Computed values

Task: estimate the r2SCAN+rVV10 result for the (110) surface of NaAlSiO4 (P213).
Answer: ionization potential (IP) 5.93 eV

Task: estimate the DFT-r2SCAN result for Ta3AlC (Cmcm, No. 63).
Answer: formation energy -0.51 eV per atom

Task: estimate the DFT-r2SCAN result for NiRh3Cd2 (R-3m, No. 166).
Answer: magnetic moment 0.00 Bohr magnetons per atom

Task: estimate the r2SCAN-L result for one-dimensional long-period superstructure PdCu3 (P4/mmm, No. 123).
Answer: volume per atom 12.7 A^3/atom
Experimentally, PdCu3 (P4mm) has a volume of 12.61 Å³/atom (diffraction).